Computed values

BaLaMn2S5 (space group P4/mmm), at 2 GPa; DFT (PBEsol); lattice parameter a: 4.637 Å; c: 8.611 Å; mass density: 4.899 g/cc; mean nearest-neighbor separation: 2.485 Å; minimum first-shell coordination distance d_min of S: 2.280 Å; maximum first-shell bond length around sulfur: 2.333 Å
orthorhombic HfSc₂PdCu₂Zn₃ (space group Amm2); r2SCAN meta-GGA; lattice parameter a: 3.389 Å; cell parameter along the b axis: 12.25 Å; c: 7.072 Å; mass density: 7.899 g/cc; mean nearest-neighbor separation: 2.623 Å; minimum first-shell coordination distance d_min of Sc: 2.755 Å
orthorhombic SrPd₅Ge₂ (space group Immm), 12 GPa; r2SCAN meta-GGA; lattice parameter a: 3.831 Å; cell parameter along the b axis: 7.070 Å; c: 9.722 Å; mass density: 9.649 g/cc; mean nearest-neighbor separation: 2.485 Å; minimum first-shell coordination distance d_min of Pd: 2.394 Å
Tl2BiO5 (space group C2/c), -1.5% uniaxial strain along [100]; r2SCAN meta-GGA; lattice parameter a: 11.37 Å; cell parameter along the b axis: 5.828 Å; c: 7.813 Å; mass density: 9.510 g/cc; mean nearest-neighbor separation: 2.190 Å; minimum first-shell coordination distance d_min of O: 2.162 Å
tetragonal Co₅Ir (space group P4/mmm); r2SCAN meta-GGA; lattice parameter a: 2.588 Å; c: 10.39 Å; mass density: 11.62 g/cc; mean nearest-neighbor separation: 2.489 Å
triclinic C₉H₉NO₂ (space group P1̄), ε_biax = -1.2% in the (001) plane; HSE06+D3; lattice parameter a: 7.208 Å; cell parameter along the b axis: 8.025 Å; c: 8.289 Å; mass density: 1.451 g/cc; mean nearest-neighbor separation: 1.132 Å; minimum first-shell coordination distance d_min of N: 1.011 Å
Ca4ZnSe5 (space group R-3m); r2SCAN meta-GGA; lattice parameter a: 4.118 Å; c: 50.35 Å; mass density: 4.182 g/cc; mean nearest-neighbor separation: 2.891 Å
monoclinic FeCoPd₄Ni₁₀ (space group C2/m); DFT (PBEsol); lattice parameter a: 5.527 Å; cell parameter along the b axis: 14.99 Å; c: 5.102 Å; mass density: 9.968 g/cc; mean nearest-neighbor separation: 2.455 Å; β angle of the conventional unit cell: 117.3 degrees
monoclinic NiAg₅In₄ (space group C2/m), ε_biax = +2.4% in the (001) plane; r2SCAN meta-GGA; lattice parameter a: 18.39 Å; cell parameter along the b axis: 4.250 Å; c: 5.462 Å; mass density: 8.354 g/cc; mean nearest-neighbor separation: 2.687 Å; minimum first-shell coordination distance d_min of Ni: 2.602 Å
tetragonal RuCo₂CuAl₄ (space group I4/mmm), ε_biax = -0.75% in the (001) plane; r2SCAN meta-GGA; lattice parameter a: 3.916 Å; c: 12.62 Å; mass density: 6.700 g/cc; mean nearest-neighbor separation: 2.450 Å; minimum first-shell coordination distance d_min of Co: 2.404 Å; maximum first-shell bond length around cobalt: 2.485 Å
monoclinic Pb₄Sn₃S₆Se (space group Cm), 1 GPa; DFT (PBEsol); lattice parameter a: 13.68 Å; cell parameter along the b axis: 4.122 Å; c: 12.37 Å; mass density: 6.972 g/cc; mean nearest-neighbor separation: 2.874 Å; minimum first-shell coordination distance d_min of Sn: 2.794 Å
trigonal Co₄Pd₃Ni₃ (space group P3m1), +2% [112̄0] uniaxial strain; DFT (PBEsol); lattice parameter a: 2.581 Å; c: 20.46 Å; mass density: 10.15 g/cc; mean nearest-neighbor separation: 2.466 Å; minimum first-shell coordination distance d_min of Co: 2.399 Å; maximum first-shell bond length around cobalt: 2.633 Å
orthorhombic C₁₃H₁₆Ru (space group P2₁2₁2₁), 4 GPa; HSE06+D3; lattice parameter a: 7.305 Å; cell parameter along the b axis: 10.29 Å; c: 11.48 Å; mass density: 2.104 g/cc; mean nearest-neighbor separation: 1.128 Å; minimum first-shell coordination distance d_min of C: 1.074 Å; vs experiment: C13H16Ru (P212121): a = 7.83, b = 11.043, c = 12.354 Å (single crystal, 150 K, single-crystal X-ray diffraction, on the paper's own axes)
tetragonal Pb₂FeTaO₆ (space group P4/mmm); r2SCAN meta-GGA (remark: not the ground state); lattice parameter a: 3.984 Å; c: 8.103 Å; mass density: 9.646 g/cc; mean nearest-neighbor separation: 2.121 Å; minimum first-shell coordination distance d_min of Fe: 1.992 Å; maximum first-shell bond length around iron: 2.073 Å
orthorhombic BAlN₂ (space group Pca2₁), ε_biax = +1.5% in the (001) plane; r2SCAN meta-GGA; lattice parameter a: 4.882 Å; cell parameter along the b axis: 5.967 Å; c: 4.388 Å; mass density: 3.420 g/cc; mean nearest-neighbor separation: 1.676 Å; minimum first-shell coordination distance d_min of B: 1.595 Å
triclinic C₁₆H₈N₂ (space group P1̄), 3 GPa; r2SCAN+D3(BJ); lattice parameter a: 3.503 Å; cell parameter along the b axis: 7.945 Å; c: 8.726 Å; mass density: 1.665 g/cc; mean nearest-neighbor separation: 1.167 Å; minimum first-shell coordination distance d_min of H: 1.078 Å; vs experiment: C16H8N2 (P-1): a = 3.798, b = 8.391, c = 9.099 Å (103 K, X-ray diffraction, on the paper's own axes)
orthorhombic Hf₃InP (space group Cmcm); r2SCAN meta-GGA; lattice parameter a: 3.591 Å; cell parameter along the b axis: 11.86 Å; c: 9.735 Å; mass density: 10.92 g/cc; mean nearest-neighbor separation: 2.590 Å; minimum first-shell coordination distance d_min of Hf: 2.479 Å
C12H4I4O2S4 (space group P-1), +1% biaxial strain in the (100) plane; r2SCAN+rVV10; lattice parameter a: 6.837 Å; cell parameter along the b axis: 7.525 Å; c: 9.842 Å; mass density: 3.098 g/cc; mean nearest-neighbor separation: 1.426 Å; (100) out-of-plane strain: -0.661 %; vs experiment: C12H4I4O2S4 (P-1): a = 7.1, b = 7.729, c = 9.751 Å (single crystal, 300 K, synchrotron single-crystal X-ray diffraction, on the paper's own axes)
rhombohedral Cu₂STe (space group R3m), 4.5 GPa; r2SCAN meta-GGA; lattice parameter a: 3.674 Å; c: 60.03 Å; mass density: 6.106 g/cc; mean nearest-neighbor separation: 2.285 Å; minimum first-shell coordination distance d_min of S: 2.161 Å; maximum first-shell bond length around sulfur: 2.234 Å
AgP2BiSe6, sheet; DFT (PBEsol); lattice parameter a: 6.592 Å; mean nearest-neighbor separation: 2.326 Å; out-of-plane distance between the outermost atoms: 3.518 Å
monoclinic SnGeSSe (space group P2₁/m), ε_biax = +1% in the (001) plane; r2SCAN+rVV10; lattice parameter a: 4.489 Å; cell parameter along the b axis: 3.937 Å; c: 11.15 Å; mass density: 5.096 g/cc; mean nearest-neighbor separation: 2.525 Å; minimum first-shell coordination distance d_min of Ge: 2.427 Å
cubic Y₆In₂O (space group Fm3̄m); r2SCAN meta-GGA; lattice parameter a: 9.688 Å; mass density: 5.691 g/cc; mean nearest-neighbor separation: 2.618 Å
SrMgPd2Zn (space group I-4m2); r2SCAN meta-GGA; lattice parameter a: 4.238 Å; c: 11.55 Å; mass density: 6.244 g/cc; mean nearest-neighbor separation: 2.751 Å
orthorhombic Bi₂GeO₅ (space group Cmc2₁), -3.6% [010] uniaxial strain; r2SCAN meta-GGA; lattice parameter a: 16.00 Å; cell parameter along the b axis: 5.322 Å; c: 5.412 Å; mass density: 8.224 g/cc; mean nearest-neighbor separation: 1.961 Å; minimum first-shell coordination distance d_min of O: 1.734 Å; vs experiment: Bi2GeO5 (Cmc21): a = 15.667, b = 5.493, c = 5.376 Å (diffraction, on the paper's own axes)